Simulation summary

ScCo₂Pb in No. 225
functional: r2SCAN+rVV10
net moment: 0.35 μB per atom

Ir2Co4AlGa5 in I4/mmm
functional: r2SCAN+rVV10
net moment: 0.17 μB per atom

Fe₇Ga in No. 225
functional: PBEsol
remark: doubtful: the cell isn't fully relaxed
net moment: 1.59 μB per atom

Fe2Co2Al in R-3m
functional: LDA
net moment: 1.50 μB per atom

MgVBr₄ in No. 10
functional: r2SCAN+D3(BJ)-ATM
net moment: 0.50 μB per atom

La₂FeAlO₆ in No. 87, +3% (001) biaxial strain
functional: HLE17
remark: not the ground state
net moment: 0.10 μB per atom

stannite Ag₂CoSnS₄, -1.6% (100) biaxial strain
functional: HSE06
net moment: 0.00 μB per atom

CdCoSnSe4 in I-4
functional: LDA
remark: not the ground state
net moment: 0.43 μB per atom

LaMn₂SbAs in No. 63
functional: rev-vdW-DF2
net moment: 0.76 μB per atom

CoNi₈ in No. 139
functional: vdW-DF2
net moment: 0.73 μB per atom

WFe₂ScN in No. 123
functional: WC
net moment: 0.00 μB per atom

NiPSe₃ in No. 12, +2.4% (001) biaxial strain
functional: HSE12s
remark: not the ground state
net moment: 0.40 μB per atom

Zr₂VS₂Se₄ in No. 156
functional: r2SCAN+D3(BJ)
net moment: 0.12 μB per atom

CaMnF6 in R-3
functional: r2SCAN
remark: doubtful: it relaxed to a cell whose proportions differ from the given one's by over 8%
net moment: 0.38 μB per atom

MnCu in No. 123
functional: LDA+SOC
net moment: 0.00 μB per atom

Ti₄Co₂Al₃Ga₃ in No. 139
functional: LDA
net moment: 0.03 μB per atom

Co₄Rh in No. 87, +2% biaxial strain in (001), no Poisson relaxation
functional: PBEsol+SOC
net moment: 1.55 μB per atom

VCdI₄ in No. 12
functional: LDA
net moment: 0.50 μB per atom

D019 Fe₃Sn, -2.4% (0001) biaxial strain
functional: HSE06
net moment: 2.13 μB per atom
expt.: Fe3Sn (P63/mmc): net moment = 1.7 μB/atom (at 2 K, by SQUID magnetometry, on a single crystal)

FeGeN₂ in No. 194
functional: PBEsol+SOC
net moment: 0.44 μB per atom

Ba₂CuNiO₄ in No. 12, -3% biaxial strain in (001), no Poisson relaxation
functional: HSE06
net moment: 0.12 μB per atom

HfV2S4Se2 in P-3m1
functional: HSE06+SOC
net moment: 0.22 μB per atom

MnIn4 in Im-3m
functional: PBEsol+SOC
net moment: 0.00 μB per atom

CoNiTe2O2 in P4mm, +1.2% biaxial strain in the (001) plane
functional: PBEsol
net moment: 0.13 μB per atom

CrGe in No. 198, +1.5% (001) biaxial strain
functional: MS-PBEl
net moment: 0.94 μB per atom

MoHgInF₆ in No. 149, in the MoZnInF₆ lattice
functional: HSE06
net moment: 0.33 μB per atom

Co₃Ni in No. 221, 4.5 GPa
functional: LDA
net moment: 1.31 μB per atom

CaCoPtO₆ in No. 149
functional: PBEsol
net moment: 0.31 μB per atom

VSTe in No. 156, in the SnSTe lattice
functional: LDA
net moment: 0.42 μB per atom

Fr₂Mn₂BrCl₅ in No. 38, +1.6% uniaxial strain parallel to [100]
functional: r2SCAN
remark: not the ground state
net moment: 1.00 μB per atom

AuRh in No. 187
functional: HSE06
net moment: 0.68 μB per atom

MnAu4 in I4/m
functional: r2SCAN+SOC
net moment: 0.87 μB per atom
expt.: saturation moment per atom = 0.83 μB (Ni4Mo type, extrapolated to 0 K)